Calculated properties

formula & symmetry & system & functional & CBM effective mass [m₀] & observed \\
\hline
In2Sn3S7 & P21/m & - & HSE06 with spin-orbit coupling where it matters, over all directions & 0.57 & - \\
ottemannite Sn₂S₃ & - & - & HSE06 with spin-orbit coupling where it matters & 0.62 & - \\
defect chalcopyrite ZnGa₂S₄ & - & - & DFT (r2SCAN) & 0.26 & - \\
YAlTe₃ & Ama2 & - & r2SCAN+rVV10, without spin-orbit coupling, over all directions & 0.50 & - \\
zinc-blende CdSe & - & - & r2SCAN, without spin-orbit coupling, over all directions & 0.10 & CdSe (F-43m): electron mass 0.119 m_e (film, doped, 10.5 nm, 4.2 K, cyclotron resonance) \\
CdIn₄I₆ & P4/mnc & - & HSE06 with spin-orbit coupling where it matters, over all directions & 0.33 & - \\
tetragonal AgGaS₂ & - & carriers: electrons & HSE06 with spin-orbit coupling where it matters, over all directions & 0.20 & - \\
monoclinic Ba₂TiO₄ & - & carriers: electrons & HSE06 with spin-orbit coupling where it matters, over all directions & 0.77 & - \\
CaCdF₄ & I4₁/amd & - & r2SCAN+rVV10, without spin-orbit coupling, over all directions & 0.54 & - \\
Lu2CdS4 & Fd-3m & - & DFT (r2SCAN) & 0.27 & - \\
BeGeN2 & Pna21 & carriers: electrons & HSE06 with spin-orbit coupling where it matters, over all directions & 0.38 & - \\
CsHgI₃ & Pmma & - & r2SCAN+rVV10, without spin-orbit coupling, over all directions & 0.39 & - \\
BaSrZrSnO6 & F-43m & carriers: electrons & HSE06 with spin-orbit coupling where it matters, over all directions & 0.40 & - \\
wurtz-stannite Ag₂CdSiS₄ & - & - & HSE06 with spin-orbit coupling where it matters, over all directions & 0.24 & - \\
K₂MgSiTe₄ & I4̄2m & - & DFT (r2SCAN) & 0.44 & - \\
CaCdO₂ & P4/mmm & carriers: electrons & HSE06 with spin-orbit coupling where it matters, over all directions & 0.23 & - \\